Computed values

SevenNet-0 (machine-learned potential) predicts that MgCa₅SSe₅ [Cm, monoclinic] has a ΔHf of -1.90 eV per atom.

DFT (PBEsol) gives BaCrF6 [R-3m] a cell volume per atom of 13.7 A^3/atom. When it is measured, the volume is 13.83 Å³/atom (diffraction).

DFT-LDA gives InBAl3Sb5 [Imm2] (remark: doubtful: it includes the strain energy of another functional's geometry) a ΔHf of 0.11 eV per atom.

Stillinger-Weber (force field) predicts that CdHg2Zn2Se5 [I-4m2] (+1% biaxial strain in the (001) plane) has a cell volume per atom of 26.0 A^3/atom.

rMS-RPBEl gives AgLiB₂S₄ [I-4, tetragonal] a ΔHf of -0.47 eV per atom.

r²SCAN+SOC gives Ag₂Cu₃Ni [P-3m1, trigonal] (+1% uniaxial deformation along [0001]) a theoretical bandgap of 0.00 eV.

HSE06 hybrid DFT gives CdO [Pm-3m] a DOS within ~0.2 eV of EF of 0.168 states/eV per atom and an average Fermi velocity of 1.417 10⁵ m/s.

r2SCAN meta-GGA gives In₂Au₂TeSe₃ [P1, triclinic] an electron effective mass m* of 0.49 m₀.

rVV10 gives ZrTi2Se6 [P-3m1] (-1.2% uniaxial strain along [1-100]) a cell volume per atom of 23.4 A^3/atom.

MS0 gives BeNaAs [P6₃/mmc, hexagonal] a cell volume per atom of 18.6 A^3/atom. Measurements on it find a volume of 18.85 Å³/atom (diffraction).

MACE-MPA-0 (machine-learned potential) gives InBi₂AsTa₄O₁₆ [P1, triclinic] a θD^el of 357.6 K.

r²SCAN+D3(BJ)-ATM predicts that SnCaSrO₄ [Pmc2₁, orthorhombic] has an ω_max(Γ) of the simulation cell of 615.1 1/cm and a mixing energy relative to Ca₂SnO₄ and Sr₂SnO₄ in the Pbam structure of 9.585 meV per atom.

HSE06 hybrid DFT gives Bi₂MgO₄ [C2/m, monoclinic] a theoretical lowest direct band-gap energy E_dir of 3.735 eV.

HSE06 hybrid DFT predicts that ZnNi₅Se [P4/mmm, tetragonal] has a theoretical bandgap of 0.00 eV.

r2SCAN meta-GGA predicts that Ta₃N₂S [P6₃/mmc, hexagonal] has a ΔHf of -0.84 eV per atom.

MS1 predicts that NiZnH₃ [Pm-3m, cubic] has a DOS within ~0.2 eV of EF of 0.273 states/eV per atom.

HSE06 hybrid DFT predicts that TiS₂ (titanium disulfide) [P2₁/c, monoclinic] has a theoretical lowest direct band-gap energy E_dir of 1.156 eV.

DFT (PBEsol) predicts that Zr₂As [I4/mmm, tetragonal] has a DOS within ~0.2 eV of EF of 0.599 states/eV per atom, a Hill-averaged shear modulus GH of 54.12 GPa, a Hill Young's modulus EH of 143.2 GPa, a C11 of 181.2 GPa, a C12 of 135.4 GPa and a C13 of 80.73 GPa.

r2SCAN meta-GGA predicts that Ba3SiO [Imma] (remark: doubtful: the gap is so narrow that the bands may be inverted) has a hole eff. mass (directional harmonic avg.) of 0.210 m₀.

HSE06 hybrid DFT gives Sc₄PSe₃ [Pm-3m, cubic] (-1% biaxial strain parallel to (111)) a theoretical bandgap of 0.00 eV.

HSE06 hybrid DFT gives AuCd-type PtNb a DOS within ~0.2 eV of EF of 0.566 states/eV per atom and an average Fermi velocity of 6.160 10⁵ m/s.

HSE06 hybrid DFT gives GaSiSb [P-3m1] (remark: without LO-TO splitting) an ω_max(Γ) of 426 1/cm.

PET-OMAD-S (machine-learned potential) gives PbSnIn₇ [P312, trigonal] a Hill-averaged shear modulus GH of 4.95 GPa, a Hill Young's modulus EH of 14.30 GPa, an ω_max(Γ) of the simulation cell of 95.56 1/cm, a mixing energy relative to In₇Sn₂ and In₇Pb₂ in the P-31m structure of 1.070 meV per atom, a polycrystalline Poisson's ratio ν (Hill average) of 0.445 and a speed of sound (longitudinal, polycrystalline) of 2.504 km s⁻¹.

rMS-RPBEl gives Al₃NiCoRu [P4mm, tetragonal] (+1% biaxial strain parallel to (110)) a DOS within ~0.2 eV of EF of 0.355 states/eV per atom, an E(ε) − E(0) of 2.939 meV per atom and an average in-plane stress (tensile positive) of 3.858 GPa.